Calculated properties

At the PBE level, NaMnF4 [P21/c] (+3% biaxial strain in the (001) plane, other dimensions held) shows a largest spin moment on one atom of 3.687 μB, an energy relative to the unstrained cell of 4.959 meV/atom and a mean in-plane stress, positive in tension of 2.386 GPa. When NaMnF4 (P21/c) is measured, the ordered moment is 3.52 μB (for Mn, at a low temperature, by neutron diffraction, on a powder). According to r2SCAN, CdHgS2 [Cm] has a shortest distance from Cd to its first shell of neighbours of 2.547 Å and a longest distance from Cd to its first shell of neighbours of 2.555 Å. According to PBE+D3(BJ), monoclinic CsGaTe2 [C2/c, monoclinic] has an electron effective mass of 0.34 m_e. At the LDA (VWN) level, tetragonal CoRhAl2 [P4/mmm, tetragonal] shows a magnetic moment of 0.00 μB/atom. According to r2SCAN, a sheet of HfPtSSe3 has an electron effective mass of 0.44 m_e. At the PBE level, tetragonal HfTaO4 [I-4m2, tetragonal] (under 12 GPa pressure) shows a volume of 12.3 Å³/atom. According to MACE-MPA-0 (machine-learned potential), cubic ordered Sn0.5Si0.5O2 [F-43m, cubic] (remark: without LO-TO splitting) has a highest zone-center phonon of 1032 cm-1. According to LDA, orthorhombic Ba3ZrTi2O9 [Pmm2, orthorhombic] has a computed smallest direct gap of 2.477 eV. At the PBE level, tetragonal CsLiCuF4 [P4/mmm, tetragonal] shows a magnetic moment of 0.14 μB/atom. At the PBEsol level, TaNbC [P3m1] (+1.5% biaxial strain in the (0001) plane, other dimensions held) shows a density of states within about 0.2 eV of the Fermi level of 0.317 states/eV per atom, an energy relative to the unstrained cell of 11.33 meV/atom and a mean in-plane stress, positive in tension of 8.698 GPa. At the PBE level, a freestanding sheet of GeBiSbTe4 (in-plane strain: +0.5%, biaxial) (remark: doubtful) shows an ionization potential of 5.24 eV. According to PBE, rhombohedral Sc5Ga2N7 [R-3m, rhombohedral] has an electron effective mass of 0.38 m_e. According to PET-OMAD-S (machine-learned potential), hexagonal MgBi [P-6m2, hexagonal] ((0001) in-plane biaxial strain of +2%) (remark: without LO-TO splitting) has a highest zone-center phonon of 203 cm-1. At the PBE+D3 level, orthorhombic ordered Cd0.75Hg0.25Se0.5Te0.5 [Pmm2, orthorhombic] ((001) in-plane biaxial strain of -2%) (remark: doubtful: the gap is so narrow that the bands may be crossed or inverted) shows a computed smallest direct gap of 0.144 eV. According to PBE, tetragonal CaCoNiSb2 [I-4m2, tetragonal] has a computed band gap of 0.00 eV. At the MACE-MPA-0+D3(BJ) (machine-learned potential) level, a freestanding sheet of NiIBr (in-plane strain: +2%, biaxial) shows an energy relative to the unstrained cell of 5.329 meV/atom and a mean in-plane stress, positive in tension of 0.982 N/m. At the MACE-MPA-0 (machine-learned potential) level, orthorhombic Mn2PtPd3Ni6 [Pmm2, orthorhombic] shows a formation energy of -0.09 eV/atom. According to PBEsol, monoclinic ordered Sn0.25Ge0.25Si0.5O2 [C2/m, monoclinic] has a lowest optical phonon at the zone centre (negative if imaginary) of 149.9 cm⁻¹, a mean electronic relative permittivity of 3.984 and a long-wavelength refractive index (mean over directions) of 1.996. At the r2SCAN level, Co7Si4 [P-6m2] (no spin) shows a computed band gap of 0.00 eV. At the PBEsol level, tetragonal NaZn2Ge2 [I4/mmm, tetragonal] (+2% strain along [001], no Poisson relaxation) shows a computed band gap of 0.00 eV. At the MACE-MPA-0 (machine-learned potential) level, Sc2In2As3N [I4/mmm] shows a volume of 20.0 Å³/atom. At the rVV10 level, ZrS3 [P21/m] (-1% biaxial strain in the (001) plane) shows a volume of 21.1 Å³/atom. According to PET-MAD-S 1.6+D3(BJ) (machine-learned potential), a freestanding sheet of WSTe (in-plane strain: +0.5%, biaxial) (remark: without LO-TO splitting) has a highest zone-center phonon of 379 cm-1. At the r²SCAN+D3(BJ) level, hexagonal TiSnS4 [P-6m2, hexagonal] shows a density of 3.884 g/cm³, a mean distance to the nearest neighbour of 2.524 Å, a lattice constant a of 3.464 Å, a lattice constant c of 12.13 Å and a mean distance from the Ti site to its 6 nearest neighbours of 2.479 Å.